Calculations on monoclinic MnFe8Pt3 (space group P2/m, monoclinic) with DFT (PBEsol) (remark: not the ground state) yield a mean atomic volume of 12.5 Å³/atom.
Calculations on NbMo3Se6Te2 (space group P3m1) (-0.8% biaxial strain in the (0001) plane) with r2SCAN+D3(BJ) yield a mean atomic volume of 21.7 Å³/atom.
Calculations on tetragonal LaCo2B2 (space group I4/mmm, tetragonal) with r2SCAN meta-GGA yield a mean atomic volume of 13.2 Å³/atom.
Calculations on Ba2Pd6GaAs (space group R-3m) with DFT (PBEsol) yield a mean atomic volume of 21.3 Å³/atom.
With DFT (PBEsol), we obtain for trigonal BaFeRhO6 (space group P312, trigonal) (P = 1.5 GPa) (remark: doubtful) a mean atomic volume of 13.5 Å³/atom.
Calculations on orthorhombic NbCo2B4 (space group Immm, orthorhombic) with PET-OMat-S (machine-learned potential) yield a mean atomic volume of 8.6 Å³/atom.
With HSE06 hybrid DFT, we obtain for tetragonal Ga2Te5 (digallium pentatelluride) (space group I4/m, tetragonal) a mean atomic volume of 32.5 Å³/atom.
With DFT (PBEsol), we obtain for orthorhombic CoFe2 (space group Cmcm, orthorhombic) (remark: doubtful) a mean atomic volume of 10.2 Å³/atom.
With MACE-MPA-0 (machine-learned potential), we obtain for Hg3Zn3SSe5 (space group P3m1) a mean atomic volume of 26.6 Å³/atom.
With r2SCAN meta-GGA, we obtain for TiGa2 (space group Cmmm) (+1.2% uniaxial strain along [010]) a mean atomic volume of 15.5 Å³/atom.
Calculations on rhombohedral Sr3Rh7Cu2 (space group R-3m, rhombohedral) with DFT (PBEsol) yield a mean atomic volume of 17.3 Å³/atom.
Calculations on rhombohedral ordered MgSe0.8Te0.2 (space group R3m, rhombohedral) with r2SCAN meta-GGA yield a mean atomic volume of 27.6 Å³/atom.
With PET-OMAD-S (machine-learned potential), we obtain for Y4Pt3Ga (space group Pmm2) (-2% biaxial strain in the (001) plane) a mean atomic volume of 21.4 Å³/atom.
Calculations on TiMoReSe6 (space group Cm) with r2SCAN+rVV10 yield a mean atomic volume of 20.8 Å³/atom.
With MACE-MPA-0 (machine-learned potential), we obtain for orthorhombic Hf2Pt3Cu3 (space group Pmmm, orthorhombic) a mean atomic volume of 15.3 Å³/atom.
With DFT (PBEsol), we obtain for rhombohedral InF3 (indium fluoride) (space group R-3c, rhombohedral) (biaxial ε_∥ = -0.75%, (0001) plane) a mean atomic volume of 14.9 Å³/atom. Experimentally, unstrained InF3 (R-3c) has a volume of 15.19 Å³/atom (diffraction).
Calculations on Ti8C2N3 (space group C2/m) (-0.75% biaxial strain in the (001) plane) with PET-OMat-S (machine-learned potential) yield a mean atomic volume of 11.9 Å³/atom.
Calculations on tetragonal TaNbMn2Ni4 (space group P4/mmm, tetragonal) (uniaxially strained by -0.5% along [001]) with MACE-MPA-0 (machine-learned potential) yield a mean atomic volume of 12.9 Å³/atom.
Calculations on rhombohedral Pb4SnSe5 (space group R-3m, rhombohedral) with SG4 yield a mean atomic volume of 27.7 Å³/atom.
Calculations on L10 CoPt with DFT-LDA yield a mean atomic volume of 12.6 Å³/atom. In experiments on CoPt (P4/mmm), the volume is 13.34 Å³/atom (diffraction).
With HSE06 hybrid DFT, we obtain for UAsS (space group I4/mmm) (remark: doubtful) a mean atomic volume of 21.5 Å³/atom. Measurements on UAsS (P4/nmm) find a volume of 20.41 Å³/atom (diffraction).
With rSCAN, we obtain for tetragonal NbRh2Zn (space group I4/mmm, tetragonal) a mean atomic volume of 14.6 Å³/atom.
Calculations on trigonal Sc3Ag2Cu (space group P-3m1, trigonal) with HSE06 hybrid DFT yield a mean atomic volume of 19.3 Å³/atom.
With DFT (PBEsol), we obtain for tetragonal Mn2FeSi (space group I4/mmm, tetragonal) (remark: doubtful) a mean atomic volume of 10.7 Å³/atom.
With vdW-DF-cx, we obtain for orthorhombic SrNiPb2 (space group Cmcm, orthorhombic) a mean atomic volume of 26.1 Å³/atom.
With r2SCAN meta-GGA, we obtain for tetragonal MnPb2 (space group I4/mcm, tetragonal) (remark: not the ground state; doubtful) a mean atomic volume of 25.0 Å³/atom.
Calculations on orthorhombic MoCoNiSi6 (space group Imm2, orthorhombic) with r2SCAN meta-GGA yield a mean atomic volume of 13.7 Å³/atom.
Calculations on SrCa2Ga4O9 (space group R32) with DFT (PBEsol) yield a mean atomic volume of 11.6 Å³/atom.
Calculations on tetragonal Sn4SSe2Te (space group I-4m2, tetragonal) with r2SCAN meta-GGA yield a mean atomic volume of 28.0 Å³/atom.
Calculations on HgN3 (space group P21/c) with r2SCAN+D3(BJ) yield a mean atomic volume of 16.1 Å³/atom.
Calculations on orthorhombic ordered Ta0.5Nb0.5N (space group Imm2, orthorhombic) with DFT (PBEsol) yield a mean atomic volume of 10.6 Å³/atom.
Calculations on tetragonal Ba2Cu2BiSb (space group P-4m2, tetragonal) with r2SCAN meta-GGA yield a mean atomic volume of 30.1 Å³/atom.